Computed values

At the SCAN level, a neutral germanium-on-silicon antisite defect (next to 4 Si) in ordered Ge$_{0.25}$Si$_{0.75}$ (Amm2, no. 38) (under +0.75% of biaxial strain in the (11-20) plane, 32-atom cell, Si-rich) (remark: doubtful: it includes the strain energy of another functional's geometry) shows a ΔE$_{f}$ of -0.13 eV. At the HSE level, LaScTa2O8 (Cm) shows a theoretical band gap of 4.89 eV. At the GGA-PBE level, MnFe$_{2}$CoNi$_{2}$ (P2/m, no. 10) shows a length of lattice vector a of 4.173 Å, a unit cell dimension b of 2.763 Å, a length of lattice vector c of 6.255 Å, a density of 8.082 g/cc, a mean NN distance of 2.463 Å and a lattice angle β of the conventional cell of 102.3 degrees. According to r²SCAN, boron on the carbon site in Si$_{3}$C (C2/m, no. 12) (12.5% B) has a length of lattice vector a of 11.72 Å, a unit cell dimension b of 3.398 Å, a length of lattice vector c of 6.138 Å, an average distance from the dopant site to its nearest neighbor of 1.706 Å and a change in average atomic volume of 0.193 %. According to AM05, CuAu-ordered copper indium disulfide has a theoretical HOMO-LUMO energy gap ΔE$_{HL}$ of 0.072 eV. According to GGA-PBEsol, a (11$\bar{2}$0) slab of wurtzite cadmium(II) telluride (9.2 Å film) has an E$_{vac}$ − E$_{VBM}$ of 5.42 eV. In the lab, CdTe (F-43m) shows an ionisation energy of 5.7 eV. At the GGA-PBE level, a (001) slab of ScNbO$_{4}$ (scandium orthoniobate) (I4$_{1}$/a, no. 88) (5.3 Å film) shows an E$_{vac}$ − E$_{VBM}$ of 7.11 eV. At the HSE06@PBE level, a (10$\bar{1}$0) slab of 2H-gallium monophosphide (10.1 Å film) shows an electron affinity (EA) of 3.53 eV. Measurements on GaP (cubic, F-43m) find an electron affinity of 4 eV. According to AM05, a neutral indium-on-scandium antisite defect (site 3 of 3) in ordered Sc$_{0.5}$In$_{0.5}$N (Pmm2, no. 25) (24-atom cell, from the pure elements) (remark: doubtful: it includes the strain energy of another functional's geometry) has a ΔE$_{f}$ of 4.07 eV. At the WC level, chlorine on the nitrogen site in TiN (titanium(III) nitride) (1 in 16) (remark: doubtful: it includes the strain energy of another functional's geometry) shows a substitution energy of 4.18 eV. According to GGA-PBEsol, a two-dimensional (2D) nanosheet of Nb$_{3}$SnSe$_{5}$S$_{3}$ has a WF of 5.19 eV. At the LAK level, a neutral lithium-on-silver antisite defect in Li$_{3}$Ag (Fm$\bar{3}$m, no. 225) (32-atom cell) shows a N(E) within ~0.4 eV of E$_{F}$ of 0.343 states/eV per atom. According to vdW-DF-cx, Ba$_{4}$Si$_{3}$GeO$_{12}$ (P1, no. 1) (remark: doubtful: it includes the strain energy of another functional's geometry) has an enthalpy of formation of -2.96 eV/atom. According to LDA, the (11-20) surface of GaAlNP (P3m1) (7.0 Å film) has an electron affinity (EA) of 4.19 eV. According to GGA-PBEsol, a (11$\bar{2}$0) slab of HfTiC (R3m, no. 160) (6.3 Å film) has a WF of 3.21 eV. According to r²SCAN, a neutral Si interstitial in Sr3CaSi8 (R32) (24-atom cell) has a theoretical HOMO-LUMO energy gap ΔE$_{HL}$ of 0.000 eV. According to GGA-PBEsol, germanium on the gallium site in a sheet of ordered In$_{0.5}$Ga$_{0.5}$Te (1 in 9) has a length of lattice vector a of 4.180 Å, a thickness between the outermost atoms of 5.302 Å, a doped-site bond distance d$_{avg}$, averaged over the 4 nearest neighbours of 2.740 Å and a ΔA$_{atom}$/A$_{atom}$ of 0.692 %. At the GGA-PBE level, a (001) slab of Ag (metallic silver) (12.4 Å film) shows a theoretical band gap of 0.00 eV. Experiment gives bulk Ag (Fm-3m) a band gap of 0 eV (a metal, no gap). According to r²SCAN, a (001) slab of B20-type rhodium monogermanide (7.3 Å film) has a theoretical band gap of 0.00 eV. As measured, bulk RhGe (P213) has a band gap of 0 eV (a metal, no gap). At the GW (G0W0 from PBE) level, LiGaS$_{2}$ (lithium gallium disulfide) (R3m, no. 160) shows a theoretical band gap of 2.14 eV. Experiment gives LiGaS2 (Pna21) a band gap of 4.15 eV. At the rev-vdW-DF2 level, a (10$\bar{1}$0) slab of ZrN (zirconium(III) nitride) (P6$_{3}$/mmc, no. 194) (13.8 Å film) (remark: doubtful: it includes the strain energy of another functional's geometry) shows a specific surface energy of 2.42 J m-2. At the GGA-PBEsol level, MgCd$_{3}$S$_{2}$Te$_{2}$ (R3m, no. 160) shows a length of lattice vector a of 4.339 Å, a length of lattice vector c of 42.51 Å, a density of 4.894 g/cc, a mean NN distance of 2.595 Å and a shortest interatomic distance of 2.433 Å. At the GGA-PBE level, the (11-20) surface of Sc2TaNbN4 (P-6m2) (4.6 Å film) shows a WF of 3.36 eV. According to HSE, a neutral Se-on-S antisite (site 4 of 6) in Mo4S6TeSe (Cm) (24-atom cell) has a theoretical widest band gap in the vicinity of the Fermi level of 1.091 eV and a theoretical HOMO-LUMO energy gap ΔE$_{HL}$ of 1.091 eV.